According to r2SCAN+U, Cs3Co2F9 (space group P1) has a formation energy of -2.60 eV atom⁻¹.
At the DFT (r2SCAN) level, SrMnO2 (space group No. 186) shows a calculated density of 4.68 g/cm3, an energy relative to competing phases of 166 meV/atom and a cohesive energy of 5.00 eV atom⁻¹.
According to DFT (PBE), AgF4 (space group P21/c) has a magnetization M of 0.04 μB per atom.
Experiment gives EuZn2P2 (P-3m1) a saturation moment per atom of 1.36 μB (trigonal CaAl2Si2-type, single crystal, 2 K, SQUID magnetisation isotherm). At the DFT (r2SCAN) level, EuZn2P2 (space group No. 164) (remark: the magnetic order is undecided) shows a maximum local magnetic moment of 6.79 Bohr magnetons, a net magnetization of 0.83 T, a magnitude of the spin polarization at the Fermi level of 100 % and a lowest energy among non-FM spin configurations, referenced to FM of 4 meV per magnetic atom.
At the hybrid DFT (HSE06) level, Cs2Se (caesium selenide) (space group No. 61) shows a theoretical smallest direct gap of 2.73 eV.
According to DFT (r2SCAN), MgZrF6 (magnesium hexafluorozirconate) (space group No. 63) has an average electron effective mass of 19.00 mₑ.
According to DFT (r2SCAN), ZrNbSi (space group No. 62) has a magnetization M of 0.00 μB per atom.
At the DFT (r2SCAN) level, Fe2AlSi2 (space group No. 54) shows a calculated density of 5.30 g/cm3, an energy relative to competing phases of 141 meV/atom, a cohesive energy of 4.60 eV atom⁻¹ and a D(E_F) of 0.16 per eV per atom.
At the DFT (r2SCAN) level, CrPS (space group No. 31) shows a calculated density of 3.82 g/cm3, an energy relative to competing phases of 84 meV/atom and a cohesive energy of 3.93 eV atom⁻¹.
According to DFT (r2SCAN), Na2BaP4O12 (space group No. 125) has an ε_∞ (r2SCAN) of 2.46.
According to the Bethe-Salpeter equation (on r2SCAN's bands, from HSE06's gap), AcNbO4 (space group No. 88) (gap: HSE06) has an excitation energy of the lowest bright exciton (using the HSE06 band gap) of 4.89 eV.
According to DFT (r2SCAN), NbAlB4 (space group No. 191) has a volume of 8.8 Å³ per atom.
At the DFT (PBE) level, Li15Al2Si3 (space group No. 160) shows a magnetization M of 0.00 μB per atom.
According to r2SCAN+rVV10, CsAlI4 (cesium tetraiodoaluminate) (space group No. 62) has a calculated density of 3.99 g/cm3, an energy relative to competing phases of 22 meV/atom and a cohesive energy of 2.88 eV atom⁻¹.
At the r2SCAN+rVV10 level, NaH2IO5 (space group No. 2) shows a calculated density of 3.95 g/cm3, an energy relative to competing phases of 80 meV/atom and a cohesive energy of 3.23 eV atom⁻¹.
At the DFT (r2SCAN) level, Ca2Rh4GeSb (space group No. 31) shows a formation energy of -0.61 eV atom⁻¹.
According to r2SCAN+rVV10, CuMgAlCl6 (space group P1) has a volume of 22.2 Å³ per atom.
According to DFT (r2SCAN), TiCuSi (space group No. 62) has a calculated density of 5.68 g/cm3, an energy relative to competing phases of -39 meV/atom, a cohesive energy of 4.99 eV atom⁻¹ and a D(E_F) of 0.56 per eV per atom.
According to DFT (r2SCAN), perovskite PbRuO3 (space group No. 62) has a formation energy of -1.13 eV atom⁻¹.
At the DFT (r2SCAN) level, Li4Ni3O6 (space group No. 12) shows a magnetization M of 0.00 μB per atom.
At the r2SCAN+rVV10 level, CdZnCl4 (space group No. 11) shows a calculated density of 3.67 g/cm3, an energy relative to competing phases of 17 meV/atom and a cohesive energy of 2.79 eV atom⁻¹.
Measurements on TlMnCl3 (phase not stated) find a density of 4.856 g/cm³ (298 K, from lattice constants). According to PBE+U, cubic thallium manganese chloride has a calculated density of 4.57 g/cm3.
At the DFT (r2SCAN) level, BaPbF6 (space group R-3) shows a magnetization M of 0.00 μB per atom.
According to r2SCAN+rVV10, Rb5Sc3Sb2Se10 (space group No. 12) has a volume of 28.4 Å³ per atom.
According to DFT (r2SCAN), Dy3ScS6 (space group No. 146) (remark: 4f moments left out) has a magnetization M of 0.00 μB per atom.
According to PBEsol+DMFT at 600 K, paramagnetic, Fe4O5 (space group No. 12) (double counting: following, kelvin: 600) has a max. long-lived local moment m_z (DMFT, PM phase) of 4.8 Bohr magnetons.
At the PBE0 level, BaTa2O6 (space group P-31m) shows a volume of 15.7 Å³ per atom.
At the r2SCAN+rVV10 level, Cs2PdBr4 (space group I4/mmm) (no spin) shows a formation energy of -1.36 eV atom⁻¹.
At the DFT (r2SCAN) level, AgF3 (silver trifluoride) (space group No. 20) shows a formation energy of -1.14 eV atom⁻¹.
According to DFT (PBE), Li2SnF6 (lithium hexafluorostannate) (space group No. 12) has a formation energy of -2.73 eV atom⁻¹.
According to r2SCANh, BiTh2ON (space group No. 66) has a theoretical smallest direct gap of 1.10 eV, a calculated density of 10.76 g/cm3 and an energy relative to competing phases of -81 meV/atom.
At the HSEsol level, CsTl2F3 (space group No. 63) shows a theoretical bandgap of 4.31 eV.